Q: What does r2SCAN+U+rVV10 give for Ba2FeO3Br (space group P4/nmm)?
A: The mean atomic volume is 18.6 A^3/atom.

Task: estimate the HSE result for tetragonal MgPuO2(OH)4·2H2O (space group #79).
Answer: mean atomic volume 8.5 A^3/atom

Task: estimate the r2SCAN+rVV10 result for monoclinic Cs2RaSrI6 (space group #14).
Answer: mean atomic volume 51.3 A^3/atom

Task: estimate the r2SCAN+U result for tetragonal Tl3MnI5 (space group #140).
Answer: mean atomic volume 39.2 A^3/atom

Task: estimate the r2SCAN+U result for orthorhombic NiFeO(AsO4) (space group #62).
Answer: mean atomic volume 11.6 A^3/atom

Task: estimate the r2SCAN+rVV10 result for tetragonal Mn4PdTe4 (space group #121).
Answer: mean atomic volume 25.6 A^3/atom

In experiments on Te2Br (Pnma), the volume is 31.98 Å³/atom (diffraction).
Q: What does r2SCAN+rVV10 give for monoclinic Te2Br (space group #8)?
A: The mean atomic volume is 34.4 A^3/atom.

Q: What does GGA-PBE give for Mn(SO4)(OH) (space group C2/c)?
A: The mean atomic volume is 11.6 A^3/atom.

As measured, MgMo2O7 (P21/c) has a volume of 15.68 Å³/atom (diffraction).
Task: estimate the GGA-PBE result for tetragonal MgMo2O7 (space group #84).
Answer: mean atomic volume 36.4 A^3/atom

In the lab, MnO(OH) (Pnma) shows a volume of 8.72 Å³/atom (diffraction).
Task: estimate the r²SCAN result for monoclinic MnO(OH) (space group #8).
Answer: mean atomic volume 9.2 A^3/atom

Q: What does r2SCAN+rVV10 give for CsRbFe2Te4 (space group Cm)?
A: The mean atomic volume is 35.4 A^3/atom.

Task: estimate the r2SCAN+rVV10 result for monoclinic Co2O(PO4) (space group #15).
Answer: mean atomic volume 10.6 A^3/atom